Calculated properties

Crystal	Symmetry	Case	Functional	Result	experimental value
4H-silver	P6_3/mmc	-	GGA-PBEsol	cell parameter a 2.872 angstrom; unit cell dimension c 9.335 angstrom; D_calc 10.75 g cm⁻³; mean nearest-neighbour distance 2.863 angstrom; shortest Ag–neighbor distance in the first coordination shell 2.863 angstrom; longest Ag–neighbour distance in the first coordination sphere 2.872 angstrom	a = 2.886, c = 10 Å (diffraction); Ag (Fm-3m): density 10.49 g/cm³ (at STP)
Na4Cr4PAs3	Pmm2	+1.6% uniaxial strain along [001]	GGA-PBEsol	cell parameter a 4.023 angstrom; lattice parameter b 8.047 angstrom; unit cell dimension c 6.883 angstrom; D_calc 4.141 g cm⁻³; mean nearest-neighbour distance 2.600 angstrom; shortest Na–neighbor distance in the first coordination shell 3.047 angstrom	-
Ag2NiSn	Pmmn	-	GGA-PBEsol	cell parameter a 4.545 angstrom; lattice parameter b 5.504 angstrom; unit cell dimension c 5.161 angstrom; D_calc 10.11 g cm⁻³; mean nearest-neighbour distance 2.716 angstrom; shortest Ni–neighbor distance in the first coordination shell 2.686 angstrom	-
In2GaNAs2	P3m1	P = 1.5 GPa	GGA-PBE	cell parameter a 3.973 angstrom; unit cell dimension c 10.02 angstrom; D_calc 5.616 g cm⁻³; mean nearest-neighbour distance 2.380 angstrom; shortest Ga–neighbor distance in the first coordination shell 2.337 angstrom; longest Ga–neighbour distance in the first coordination sphere 2.474 angstrom	-
ordered Sn0.75Ge0.25O	Cm	+2% strain applied along the [001] axis	rev-vdW-DF2	cell parameter a 5.349 angstrom; lattice parameter b 5.349 angstrom; unit cell dimension c 9.650 angstrom; D_calc 5.926 g cm⁻³; mean nearest-neighbour distance 2.191 angstrom; shortest O–neighbor distance in the first coordination shell 2.125 angstrom	-
TiNb3Ru4	Cmmm	+2% strain applied along the [100] axis	GGA-PBE	cell parameter a 6.813 angstrom; lattice parameter b 12.05 angstrom; unit cell dimension c 3.051 angstrom; D_calc 9.687 g cm⁻³; mean nearest-neighbour distance 2.688 angstrom; shortest Nb–neighbor distance in the first coordination shell 2.751 angstrom	-
ordered Cd0.25Zn0.75O	Pm	(001) plane strained biaxially by -3%	GGA-PBE	cell parameter a 5.288 angstrom; lattice parameter b 3.255 angstrom; unit cell dimension c 6.089 angstrom; D_calc 5.902 g cm⁻³; mean nearest-neighbour distance 2.005 angstrom; shortest Cd–neighbor distance in the first coordination shell 2.175 angstrom	-
ordered Zr0.5Ti0.5Si	Pmn2_1	-	GGA-PBE	cell parameter a 3.728 angstrom; lattice parameter b 6.770 angstrom; unit cell dimension c 5.182 angstrom; D_calc 4.958 g cm⁻³; mean nearest-neighbour distance 2.546 angstrom; shortest Si–neighbor distance in the first coordination shell 2.445 angstrom	-
tantala	Pmmn	P = 6 GPa	GGA-PBE	cell parameter a 3.835 angstrom; lattice parameter b 13.02 angstrom; unit cell dimension c 3.863 angstrom; D_calc 7.607 g cm⁻³; mean nearest-neighbour distance 1.931 angstrom; longest Ta–neighbour distance in the first coordination sphere 2.205 angstrom	Ta2O5 (phase not stated) at ambient pressure: density 8.2 g/cm³ (given as specific gravity)
NaLaRu2O6	I-42m	(001) plane strained biaxially by +0.8%	GGA-PBE	cell parameter a 5.516 angstrom; unit cell dimension c 7.934 angstrom; D_calc 6.328 g cm⁻³; mean nearest-neighbour distance 2.091 angstrom; shortest O–neighbor distance in the first coordination shell 1.984 angstrom; longest O–neighbour distance in the first coordination sphere 2.002 angstrom	-
ordered CdSe0.5Te0.5	R3m	(0001) plane strained biaxially by +2.4%	GGA-PBE	cell parameter a 4.642 angstrom; unit cell dimension c 21.79 angstrom; D_calc 5.285 g cm⁻³; mean nearest-neighbour distance 2.750 angstrom; shortest Cd–neighbor distance in the first coordination shell 2.684 angstrom; longest Cd–neighbour distance in the first coordination sphere 2.864 angstrom	-
WVO4	Cmmm	(001) plane strained biaxially by +2%	LDA	cell parameter a 6.714 angstrom; lattice parameter b 6.855 angstrom; unit cell dimension c 2.665 angstrom; D_calc 8.090 g cm⁻³; mean nearest-neighbour distance 1.939 angstrom; shortest V–neighbor distance in the first coordination shell 1.934 angstrom	-